Simulation summary

trigonal ordered Mg$_{0.5}$Zn$_{0.5}$Te in P3m1, trigonal
functional: GGA-PBE
calculated minimum direct band gap: 1.318 eV

zinc-blende AlAs in F-43m, at 4 GPa
functional: GW (G0W0@LDA)
calculated band gap: 1.89 eV
measured: AlAs (zincblende, F-43m) at ambient pressure: band gap 2.15 eV (300 K, indirect)

trigonal AlAs$_{3}$B$_{2}$ in P3m1, trigonal, +1.6% equibiaxial strain in (0001)
functional: rVV10
calculated band gap: 0.00 eV

orthorhombic GaSeTeTl in Fmmm, orthorhombic
functional: GGA-PBEsol
average volume per atom: 28.2 Å³ per atom

Li2AgP in P63/mmc
functional: MACE-MPA-0 (machine-learned potential)
incompressibility: 53 GPa

Fe2PtPd3Ni2 in Pmm2
functional: PW91
magnetic moment per atom: 1.13 μ_B/atom

Ti2SiGe in Pmmm, -1% uniaxial strain along [001]
functional: GGA-PBEsol
average volume per atom: 14.8 Å³ per atom

paraelectric PS$_{3}$Sn, +1.5% equibiaxial strain in (001)
functional: GGA-PBE
longest S bond length in the first coordination shell: 2.052 Å
out-of-plane strain normal to (001): -1.554 %

orthorhombic LiNaSb$_{2}$Se$_{4}$ in Pmm2, orthorhombic, ε_[001] = +2%, uniaxial
functional: PET-OMAD-S (machine-learned potential)
energy difference ΔE with respect to the unstrained lattice: 1.101 meV per atom
uniaxial stress (tension positive): 0.628 GPa

cubic Cd$_{2}$O$_{7}$Sb$_{2}$ in Fd-3m, cubic, ε_[001] = +3%, uniaxial
functional: GGA-PBEsol
energy difference ΔE with respect to the unstrained lattice: 7.037 meV per atom
uniaxial stress (tension positive): 6.223 GPa

orthorhombic O$_{7}$Ti$_{2}$V$_{2}$ in Ima2, orthorhombic
functional: PBE+U
E$_{form}$: -2.77 eV per atom

orthorhombic AlBiGaP in Pmm2, orthorhombic
functional: LDA
E$_{form}$: -0.11 eV per atom

tetragonal BiNa$_{2}$SbSc in P4/nmm, tetragonal, under biaxial strain of +2.4% in the (001) plane, other dimensions fixed
functional: GGA-PBEsol
mean nearest-neighbour (NN) spacing: 3.103 Å
shortest Bi–neighbor distance in the first coordination shell: 3.071 Å
longest Bi bond length in the first coordination shell: 3.520 Å

cubic AuRb in Pm-3m, cubic, +1.5% equibiaxial strain in (001)
functional: GGA-PBE
remark: without LO-TO splitting
maximum zone-center phonon frequency (no LO-TO splitting): 58 cm⁻¹

trigonal Bi$_{2}$CaMg$_{2}$ in P-3m1, trigonal, -0.5% equibiaxial strain in (0001)
functional: PET-OMAD-S (machine-learned potential)
average volume per atom: 29.2 Å³ per atom
measured: unstrained Bi2CaMg2 (P-3m1): volume 29.57 Å³/atom (173 K, diffraction)

rhombohedral CoLa$_{2}$NiSe$_{6}$ in R-3, rhombohedral
functional: MACE-MPA-0 (machine-learned potential)
lowest ω$_{opt}$(Γ) (< 0 if imaginary): 64.28 cm⁻¹

HfSe$_{2}$, two-dimensional structure, uniaxial strain ε$_{yy}$ = +2.4%, y in-plane and ⊥ shortest lattice vector
functional: r²SCAN
remark: without LO-TO splitting
maximum zone-center phonon frequency (no LO-TO splitting): 225 cm⁻¹

tetragonal Ga$_{2}$Pt$_{2}$Y in I4/mmm, tetragonal, under biaxial strain of -4.5% in the (110) plane, other dimensions fixed
functional: GGA-PBE
remark: doubtful
energy difference ΔE with respect to the unstrained lattice: 79.91 meV per atom

I$_{3}$In, two-dimensional structure
functional: rSCAN
E$_{vac}$ − E$_{VBM}$: 6.73 eV

orthorhombic Co$_{3}$GePdSi in Pmma, orthorhombic
functional: GGA-PBE
average volume per atom: 12.4 Å³ per atom

monoclinic InN$_{2}$Tl in Cm, monoclinic
functional: LDA
remark: doubtful
Hill shear modulus: 46.21 GPa
Hill-averaged Young's modulus: 123.7 GPa
Poisson's ratio ν$_{H}$ in the Hill approximation: 0.338
longitudinal sound velocity v$_{l}$ (polycrystalline): 4.608 km/s
transverse sound velocity v$_{t}$ of the polycrystalline aggregate: 2.280 km/s
elastic-constant Debye temperature T$_{D}$: 301.1 K

InGaAlSb3 in Imm2
functional: GGA-PBEsol
average volume per atom: 30.8 Å³ per atom

hexagonal CaH$_{4}$Sn in P-6m2, hexagonal
functional: GGA-PBEsol
density of states within about 0.2 eV of the Fermi energy: 0.090 states/eV per atom

trigonal Ag$_{2}$CuIn in P3m1, trigonal, under an applied pressure of 2 GPa
functional: r²SCAN
cell parameter a: 2.961 Å
cell parameter along the c axis: 27.49 Å
mass density: 9.408 g cm⁻³
mean nearest-neighbour (NN) spacing: 2.768 Å
shortest In–neighbor distance in the first coordination shell: 2.738 Å
longest In bond length in the first coordination shell: 3.062 Å